Calculated properties

At the PBE level, tetragonal NaNi2P2 (I4/mmm) shows an enthalpy of formation of -0.5 eV/atom.
According to r2SCAN, orthorhombic Li3Ni2H10 (Fmmm) has a magnetic moment per atom of 0.0 Bohr magnetons per atom.
According to PBE, orthorhombic K2ZrSe3 (Cmc2_1) has a theoretical density of 3.34 g/cm³ and a cohesive energy of the solid of 4.00 eV/atom.
At the r2SCAN level, orthorhombic BaMnP2 (Amm2) shows an atomic volume of 24 Å³ per atom.
According to HSE06, monoclinic BaGeF4 (C2/m) has a theoretical direct band gap of 5.49 eV.
According to r2SCAN, orthorhombic CsCo2F7 (Pbam) has an atomic volume of 15 Å³ per atom.
Measurements on AgHgSI (Pmma) find a volume of 29.06 Å³/atom (diffraction). At the r²SCAN+rVV10 level, orthorhombic AgHgSI (P2_12_12_1) shows an atomic volume of 29 Å³ per atom.
According to PBE, Ba2CoMoO6 (Fm-3m) has a theoretical band gap of 0.0 eV.
According to r²SCAN+rVV10, orthorhombic Rb3AlSb2 (Ibam) has a magnetic moment per atom of 0.0 Bohr magnetons per atom.
According to PBE, orthorhombic Ba2PtPb (Cmcm) has an enthalpy of formation of -0.5 eV/atom.
According to r2SCAN, K2RuO4 (P-62m) has an atomic volume of 16 Å³ per atom.
According to r²SCAN+rVV10, rhombohedral Cs3P7 (R3) has a theoretical band gap of 1.2 eV.